crystal	space group	method	result	experimental value
TlSiF5	Imm2	hybrid DFT (HSE06)	theoretical smallest direct band-gap energy Eg,dir 6.98 eV; theoretical energy gap including spin-orbit interaction 6.29 eV; theoretical minimum direct band gap with spin-orbit coupling 6.73 eV	-
RaMgCr2O8	P-3m1	hybrid DFT (HSE06)	theoretical smallest direct band-gap energy Eg,dir 4.00 eV; theoretical energy gap including spin-orbit interaction 4.00 eV; theoretical minimum direct band gap with spin-orbit coupling 4.00 eV	-
C22H12S2	P1	r2SCAN+rVV10	theoretical smallest direct band-gap energy Eg,dir 1.44 eV	-
C13H11NO3S	P-1	hybrid DFT (HSE06)	theoretical smallest direct band-gap energy Eg,dir 2.83 eV; theoretical energy gap including spin-orbit interaction 2.77 eV	-
Rb2NaTlCl6	P21/c	hybrid DFT (HSE06)	theoretical smallest direct band-gap energy Eg,dir 3.53 eV; theoretical energy gap including spin-orbit interaction 3.47 eV; theoretical minimum direct band gap with spin-orbit coupling 3.52 eV	-
PbGaNbO5	C2/c	hybrid DFT (HSE06)	theoretical smallest direct band-gap energy Eg,dir 3.42 eV; theoretical energy gap including spin-orbit interaction 3.39 eV; theoretical minimum direct band gap with spin-orbit coupling 3.39 eV	-
monoclinic divanadium trioxide	-	GW (G0W0 from HSE06)	theoretical smallest direct band-gap energy Eg,dir 2.34 eV; theoretical energy gap including spin-orbit interaction 2.24 eV; quasiparticle weight at the valence band maximum 0.74; spectral weight of the quasiparticle peak at the CBM 0.75	band gap 0.75 eV (monoclinic, antiferromagnetic insulator, single crystal, optical conductivity), optical gap 0.66 eV (monoclinic, low-temperature insulating phase)
GdPS	Pnma	hybrid DFT (HSE06)	theoretical smallest direct band-gap energy Eg,dir 1.07 eV	-
K4Ba2GeP4	Cc	hybrid DFT (HSE06)	theoretical smallest direct band-gap energy Eg,dir 1.25 eV; theoretical energy gap including spin-orbit interaction 1.25 eV	-
Hg3SnTe2Cl6	C2/m	hybrid DFT (HSE06)	theoretical smallest direct band-gap energy Eg,dir 2.92 eV; theoretical energy gap including spin-orbit interaction 2.66 eV; theoretical minimum direct band gap with spin-orbit coupling 2.83 eV	-
C6H14O5	P21	hybrid DFT (HSE06)	theoretical smallest direct band-gap energy Eg,dir 7.24 eV; theoretical energy gap including spin-orbit interaction 7.17 eV	-
K2ThO3	C2/m	hybrid DFT (HSE06)	theoretical smallest direct band-gap energy Eg,dir 5.27 eV; theoretical energy gap including spin-orbit interaction 5.06 eV; theoretical minimum direct band gap with spin-orbit coupling 5.06 eV	-
KZn2PuCl8	R-3	hybrid DFT (HSE06)	theoretical smallest direct band-gap energy Eg,dir 3.69 eV	-
Li2BaSnSe4	I-42m	hybrid DFT (HSE06)	theoretical smallest direct band-gap energy Eg,dir 2.60 eV; theoretical energy gap including spin-orbit interaction 2.60 eV; theoretical minimum direct band gap with spin-orbit coupling 2.60 eV	band gap 2.18 eV (tetragonal)
RbKV2O6	C2/c	hybrid DFT (HSE06)	theoretical smallest direct band-gap energy Eg,dir 4.75 eV; theoretical energy gap including spin-orbit interaction 4.65 eV	-
BaHgS2	Pmc21	hybrid DFT (HSE06)	theoretical smallest direct band-gap energy Eg,dir 2.04 eV; theoretical energy gap including spin-orbit interaction 1.95 eV; theoretical minimum direct band gap with spin-orbit coupling 2.01 eV	-